Calculated properties

At the LDA level, NiFe [Pm-3m, no. 221] (under 7.5 GPa) shows a volume of 10 Å³ per atom. In experiments on NiFe (P4/mmm) at ambient pressure, the volume is 11.49 Å³/atom (diffraction).

At the PBEsol level, HfFeGe [P-62m, no. 189] shows a formation energy of -0.6 eV atom⁻¹.

According to RPBE, MnFe3 [Cmmm, no. 65] has a magnetic moment of 1.9 Bohr magnetons per atom.

At the PBEsol level, Mn2FePtNi4 [Pmm2, no. 25] (ε_biax = -1.5% in the (010) plane) shows an a of 3.521 angstrom, a cell parameter along the b axis of 3.644 angstrom, a length of lattice vector c of 7.048 angstrom, a D_calc of 10.94 g/cc, a mean nearest-neighbour (NN) spacing of 2.463 angstrom and a d_min(Fe–first shell) of 2.437 angstrom.

According to GFN1-xTB (tight binding), ordered AlP0.4As0.6 [R3m, no. 160] has a softest optical mode frequency at q = 0 (negative if unstable) of 39.22 cm⁻¹.

According to r2SCAN, TiSi4C4Sn [P3m1, no. 156] (remark: doubtful: it includes the strain energy of another functional's geometry) has a formation energy of 0.2 eV atom⁻¹.

At the r2SCAN level, tetragonal perovskite strontium tin oxide (under biaxial strain of +3% in the (100) plane, other dimensions fixed) (remark: doubtful) shows a hole eff. mass (directional harmonic avg.) of 1.597 m_0.

According to PBE, Gd2CoGa4Al4 [P4/mmm, no. 123] has a volume of 18 Å³ per atom.

At the HSE06 level, Ge2Y2Te5 [P-3m1, no. 164] shows a computed band-gap energy of 1.2 eV.

At the PET-OMAD-S (machine-learned potential) level, Hf2NbCN2 [Imm2] shows a bulk modulus K of 262 GPa.

At the PET-MAD-S 1.6 (machine-learned potential) level, ZnTlGe [P63mc] shows a softest optical mode frequency at q = 0 (negative if unstable) of 13.85 cm⁻¹.

At the LDA level, Zr4NbN5 [R-3m, no. 166] shows a density of states N(E) averaged over approximately EF ± 0.2 eV of 0.378 states/eV per atom.

At the PET-OMat-S (machine-learned potential) level, Rb2MnSe2 [Ibam] (+2.4% biaxial strain in the (100) plane) shows a strain energy of 3.867 meV/atom and an average in-plane normal stress (+ tensile, − compressive) of 0.734 GPa.

At the LDA level, ordered Ga1.5Al0.5O3 [Cm, no. 8] (ε_[001] = +1%, uniaxial) shows a volume of 10 Å³ per atom.

At the MACE-MPA-0 (machine-learned potential) level, Pb2GeSSe2 [Immm] shows a formation energy of -0.4 eV atom⁻¹.

According to PBE, CaPbF4 [R-3m, no. 166] has an electron band mass of 0.58 m_0.